Computed values

## rhombohedral NaBiSe2 [R-3m]
r²SCAN+rVV10 results
formation energy: -0.86 eV atom⁻¹

## BaBeBP2 [Pmc21]
DFT (r2SCAN) results
V/N: 22.5 Å³/atom

## cubic LiAuGe [F-43m]
DFT (PBE) results
V/N: 18.8 Å³/atom

## monoclinic SnWO4 [Cc]
hybrid DFT (HSE06) results
calculated bandgap: 1.72 eV
measured: SnWO4 (β, P213): optical gap = 2.91 eV (powder, microcubes)

## cubic ReTeS [F-43m]
DFT (r2SCAN) results
high-frequency dielectric constant ε∞ (r2SCAN): 15.48

## triclinic Hg2Mo2O7 [P-1]
hybrid DFT (HSE06) results
calculated bandgap: 3.49 eV

## NiAs-type TiSe [P6_3/mmc]
DFT (r2SCAN) results
highest magnetic moment on any atom: 1.02 μB
magnetisation μ0M: 0.00 T
Fermi-level spin polarization magnitude: 0.0 %
lowest energy among non-FM spin configurations, referenced to FM: -57 meV per magnetic atom

## NbIr3 [Pm-3m]
DFT (PBEsol) results
PBEsol temperature derivative of pressure at constant volume and 300 K: 6.25 MPa/K
absolute value of the mean linear thermal expansion coefficient at 300 K (PBEsol): 6.1 ppm/°C

## cubic AgTaO3
r²SCAN+rVV10 results
electron density-of-states effective mass: 0.376 m₀
m*e along the lightest axis: 0.39 m₀
electron effective mass in the heaviest direction: 0.39 m₀
energy of the next band above the CBM at the same k-point, relative to the CBM: 0.32 eV
hole density-of-states effective mass: 4.131 m₀
minimum eigenvalue of the hole effective-mass tensor: 1.921 m₀

## tetragonal Mg3VPt4 [I4/mmm]
DFT (r2SCAN) results
highest magnetic moment on any atom: 2.07 μB
Fermi-level spin polarization magnitude: 44 %

## hexagonal Hf2CdN [P6_3/mmc]
DFT (r2SCAN) results
formation energy: -1.02 eV atom⁻¹

## Ti2O2N [P-3m1]
r²SCAN+rVV10, from the optical spectrum results
Drude plasma energy ħω_p: 2.55 eV

## PbNbS2 [P63/mmc]
DFT (r2SCAN) results
formation energy: -0.98 eV atom⁻¹

## Rb2Ga12Se13 [P-6]
DFT (r2SCAN) results
ion-clamped dielectric constant: 5.18

## CsNaAu2Te2 [Ibam]
vdW-DF3-opt2 results
V/N: 35.1 Å³/atom

## triclinic Li3Ge4Br11 [P-1]
the Bethe-Salpeter equation (on r²SCAN's bands) results
BSE-calculated electron–hole binding energy of the lowest-lying spin-singlet exciton: 0.671 eV
energy of the first bright exciton relative to the lowest singlet exciton: 0.000 meV
energy of the first non-dark singlet exciton relative to the lowest singlet: 0.000 meV
total oscillator strength of the lowest bright exciton: 2.80 per nm³
first bright exciton's oscillator strength in its most strongly absorbed polarisation: 8.4 per nm³
exciton singlet–triplet splitting: 456.9 meV

## trigonal Pb2Ru(CN)6 [P-3]
r²SCAN+rVV10 results
formation energy: 0.14 eV atom⁻¹

## monoclinic ordered W0.5Mo0.5O3 [P2_1/m]
r²SCAN+D4 results
formation energy: -2.13 eV atom⁻¹

## rhombohedral NaAu3S2 [R-3m]
HSE06 with spin-orbit coupling results
calculated bandgap: 3.26 eV

## monoclinic Li2RuO3 [P2_1/m], nonmagnetic calculation
DFT (r2SCAN) results
formation energy: -1.70 eV atom⁻¹

## Ca2CdP2 [Cmc21]
r²SCAN+rVV10 results
static dielectric constant ε0: 16.1

## triclinic LuInGa2O6 [P-1]
DFT (r2SCAN) results
magnetization M: 0.00 Bohr magnetons per atom

## tetragonal AgTl2 [I4/mcm]
DFT (r2SCAN) results
V/N: 25.3 Å³/atom

## monoclinic Ba(N3)Cl [P2_1/m], gap: HSE06, wavelength: 589, thickness: 500
DFT (r2SCAN) results
calculated Kane energy at the minimum direct band gap: 1.20 eV

## orthorhombic Hg2GeO4 [Fddd]
hybrid DFT (HSE06) results
V/N: 15.8 Å³/atom
measured: volume = 14.35 Å³/atom (diffraction)

## CaNi2B2 [I4/mmm]
DFT (r2SCAN) results
signed spin polarisation of the current (majority +, minority −): 27 %

## tetragonal LuBeF5 [P4/n]
HSE06, on the structure from r²SCAN results
HSE06 electronic dielectric constant: 1.98

## Y2RhAg [P4/mmm]
DFT (r2SCAN) results
formation energy: -0.60 eV atom⁻¹

## cubic IrPtP [F-43m], wavelength: 800, thickness: 10
DFT (PBEsol) results
minimum plasma energy over polarizations: 4.72 eV
ωp,mid/ωp,max (principal values): 1
power reflection coefficient at 800 nm: 56 %
−ε′/ε″ (800 nm): 0.00
lightness in CIE L*a*b* colour space: 80
a* (redness/greenness): -4

## orthorhombic KTh2Se6 [Immm]
PBEsol, at 300 K with vibrations results
PBEsol volume at 300 K including vibrational effects: 28.48 Å³/atom

## cubic Zr3Pb [Pm-3m]
DFT (r2SCAN) results
V/N: 22.8 Å³/atom

## tetragonal KCaBi [P4/nmm]
r²SCAN+rVV10 results
remark: without LO-TO splitting
highest-frequency Γ mode without LO–TO splitting: 198 1/cm